DFT results

formula & symmetry & system & theory & result & measured \\
\hline
LaSr & #164 & constrained to the CaLa lattice & LDA (VWN) & density of electronic states g(E) within roughly 0.2 eV on either side of the Fermi level 1.394 states/eV per atom & - \\
Nb$_3$VC$_2$P$_2$ & #156 & - & DFT-LDA & density of electronic states g(E) within roughly 0.2 eV on either side of the Fermi level 0.395 states/eV per atom & - \\
Ga3Al2N2As3 & R3m & - & HSE12s & density of electronic states g(E) within roughly 0.2 eV on either side of the Fermi level 0.062 states/eV per atom & - \\
Si$_3$C & #156 & at p = 5 GPa & SCAN & density of electronic states g(E) within roughly 0.2 eV on either side of the Fermi level 0.200 states/eV per atom; Fermi velocity averaged over the Fermi surface 5.269 10⁵ m/s & - \\
PdSr$_2$Ge & #38 & - & r2SCAN+SOC & density of electronic states g(E) within roughly 0.2 eV on either side of the Fermi level 0.511 states/eV per atom; Fermi velocity averaged over the Fermi surface 3.767 10⁵ m/s & - \\
In$_2$Sc$_4$C & #139 & - & r2SCAN meta-GGA & density of electronic states g(E) within roughly 0.2 eV on either side of the Fermi level 0.669 states/eV per atom & - \\
SnInAg$_2$Sb$_2$ & #160 & under uniaxial strain of -1.5% in the [0001] direction & DFT (PBEsol) & density of electronic states g(E) within roughly 0.2 eV on either side of the Fermi level 0.404 states/eV per atom; strain energy 0.089 meV atom⁻¹; σ (uniaxial, tension positive) -0.172 GPa & - \\
BiVZr & #139 & constrained to the ZrVSb lattice & r2SCAN+D3(BJ)-ATM & density of electronic states g(E) within roughly 0.2 eV on either side of the Fermi level 0.561 states/eV per atom & - \\
YTiNb2Ge2 & P4mm & on the lattice of YScNb2Ge2 & r2SCAN meta-GGA & density of electronic states g(E) within roughly 0.2 eV on either side of the Fermi level 0.824 states/eV per atom; directionally averaged bare plasma frequency 3.019 eV; ω$_p$ (basal plane) 3.265 eV; ħω_p,c 2.453 eV; direction-averaged ρλ 16.68 10⁻¹⁶ Ω m²; ab-plane ρ × λ 14.49 10⁻¹⁶ Ω m² & - \\
Ti$_2$Hf$_2$O & #123 & under uniaxial strain of +1% in the [110] direction & MGGAC & density of electronic states g(E) within roughly 0.2 eV on either side of the Fermi level 0.632 states/eV per atom & - \\
BiZr$_3$ & #194 & - & r2SCAN meta-GGA & density of electronic states g(E) within roughly 0.2 eV on either side of the Fermi level 1.181 states/eV per atom & - \\
Heusler TiCo2Al & Fm-3m & - & DFT-LDA & density of electronic states g(E) within roughly 0.2 eV on either side of the Fermi level 0.750 states/eV per atom; Fermi velocity averaged over the Fermi surface 2.523 10⁵ m/s; spin polarisation in the vicinity of the Fermi level 23.77 %; max. atomic spin moment m$_s$ 0.396 μB & ordered moment = 0.35 μB (for Co) \\
W$_3$Nb & #71 & - & HISS & density of electronic states g(E) within roughly 0.2 eV on either side of the Fermi level 0.293 states/eV per atom; Fermi velocity averaged over the Fermi surface 8.889 10⁵ m/s; modulus of rigidity (Hill average) 128.6 GPa; Young's modulus (Voigt–Reuss–Hill average) 338.0 GPa; Poisson's ratio (Voigt–Reuss–Hill average) 0.315; polycrystalline P-wave velocity 5.355 km s⁻¹ & - \\
Heusler ScCu2In & Fm-3m & -1% biaxial strain in the (001) plane & r2SCAN meta-GGA & density of electronic states g(E) within roughly 0.2 eV on either side of the Fermi level 0.347 states/eV per atom; Fermi velocity averaged over the Fermi surface 6.199 10⁵ m/s; strain energy 1.423 meV atom⁻¹; ⟨σ$_∥$⟩ (tension positive) -1.348 GPa & - \\
Sc$_3$Sb$_2$Se & #71 & uniaxial ε_[100] = -3.6%, ε$_⊥$ = 0 & DFT (PBEsol) & density of electronic states g(E) within roughly 0.2 eV on either side of the Fermi level 0.352 states/eV per atom; strain energy 12.68 meV atom⁻¹; σ (uniaxial, tension positive) -5.171 GPa & - \\
Y2BiO2 & I4/mmm & - & rMS-RPBEl & density of electronic states g(E) within roughly 0.2 eV on either side of the Fermi level 0.116 states/eV per atom & - \\
Y3ScC2Te2 & P3m1 & on the lattice of Y3ScC2Se2 & DFT (PBEsol) & density of electronic states g(E) within roughly 0.2 eV on either side of the Fermi level 0.178 states/eV per atom & - \\
AlCa & #63 & - & DFT (PBEsol) & density of electronic states g(E) within roughly 0.2 eV on either side of the Fermi level 0.543 states/eV per atom; Fermi velocity averaged over the Fermi surface 5.550 10⁵ m/s; modulus of rigidity (Hill average) 26.10 GPa; Young's modulus (Voigt–Reuss–Hill average) 63.51 GPa; Poisson's ratio (Voigt–Reuss–Hill average) 0.217; polycrystalline P-wave velocity 5.812 km s⁻¹ & - \\
Pt$_3$Co & #12 & +2.4% biaxial strain parallel to (001) & HSE12s & density of electronic states g(E) within roughly 0.2 eV on either side of the Fermi level 0.423 states/eV per atom; spin polarisation in the vicinity of the Fermi level -34.14 %; max. atomic spin moment m$_s$ 2.644 μB; strain energy 16.02 meV atom⁻¹; ⟨σ$_∥$⟩ (tension positive) 7.007 GPa & unstrained Pt3Co (Cu3Au type, Pm-3m): ordered moment = 1.64 μB (for Co, atomically ordered) \\
Ga$_2$Cu$_4$ZrSc & #187 & - & DFT (PBEsol) & density of electronic states g(E) within roughly 0.2 eV on either side of the Fermi level 0.436 states/eV per atom; modulus of rigidity (Hill average) 62.30 GPa; Young's modulus (Voigt–Reuss–Hill average) 160.9 GPa; elastic stiffness constant C$_{11}$ 225.2 GPa; elastic stiffness constant C$_{12}$ 98.77 GPa; elastic stiffness constant C$_{13}$ 70.88 GPa & - \\
Ru$_3$Pt & #221 & - & r2SCAN meta-GGA & density of electronic states g(E) within roughly 0.2 eV on either side of the Fermi level 0.972 states/eV per atom; Fermi velocity averaged over the Fermi surface 6.295 10⁵ m/s; directionally averaged bare plasma frequency 8.988 eV; direction-averaged ρλ 4.098 10⁻¹⁶ Ω m² & - \\
VCuO$_3$ & #63 & - & PBEsol+SOC & density of electronic states g(E) within roughly 0.2 eV on either side of the Fermi level 0.287 states/eV per atom & - \\
hcp Ag & #194 & - & DFT-LDA & density of electronic states g(E) within roughly 0.2 eV on either side of the Fermi level 0.270 states/eV per atom; Fermi velocity averaged over the Fermi surface 13.74 10⁵ m/s & - \\
MoRu$_4$Nb$_3$ & #123 & - & r2SCAN meta-GGA & density of electronic states g(E) within roughly 0.2 eV on either side of the Fermi level 1.247 states/eV per atom & - \\
Cu$_2$IrPt & #225 & - & DFT (PBEsol) & density of electronic states g(E) within roughly 0.2 eV on either side of the Fermi level 1.691 states/eV per atom; Fermi velocity averaged over the Fermi surface 2.443 10⁵ m/s; elastic stiffness constant C$_{11}$ 247.2 GPa; elastic stiffness constant C$_{12}$ 247.9 GPa; elastic stiffness constant C$_{44}$ 127.4 GPa & - \\
SnPdTe$_2$ & #166 & - & SG4 & density of electronic states g(E) within roughly 0.2 eV on either side of the Fermi level 0.528 states/eV per atom; Fermi velocity averaged over the Fermi surface 8.593 10⁵ m/s & - \\
Hf2AlC MAX phase & P63/mmc & - & DFT (PBEsol) & density of electronic states g(E) within roughly 0.2 eV on either side of the Fermi level 0.292 states/eV per atom; modulus of rigidity (Hill average) 111.3 GPa; Young's modulus (Voigt–Reuss–Hill average) 265.4 GPa; elastic stiffness constant C$_{11}$ 304.5 GPa; elastic stiffness constant C$_{12}$ 68.12 GPa; elastic stiffness constant C$_{13}$ 70.85 GPa & - \\
NbFe4Au & F-43m & on the lattice of ZrFe4Au & HISS & density of electronic states g(E) within roughly 0.2 eV on either side of the Fermi level 0.371 states/eV per atom; spin polarisation in the vicinity of the Fermi level 8.87 %; max. atomic spin moment m$_s$ 3.208 μB & - \\
Cu$_4$SrAs$_2$ & #166 & - & TM & density of electronic states g(E) within roughly 0.2 eV on either side of the Fermi level 0.245 states/eV per atom & - \\
LaAuZn2Sn & Imm2 & - & rSCAN & density of electronic states g(E) within roughly 0.2 eV on either side of the Fermi level 0.341 states/eV per atom & - \\
RhNbSb & #216 & - & r2SCAN+SOC & density of electronic states g(E) within roughly 0.2 eV on either side of the Fermi level 1.397 states/eV per atom & - \\
Pt$_4$MoW & #123 & uniaxial ε_[001] = +2.4%, ε$_⊥$ = 0 & DFT-LDA & density of electronic states g(E) within roughly 0.2 eV on either side of the Fermi level 0.673 states/eV per atom; strain energy 11.46 meV atom⁻¹; σ (uniaxial, tension positive) 10.66 GPa & - \\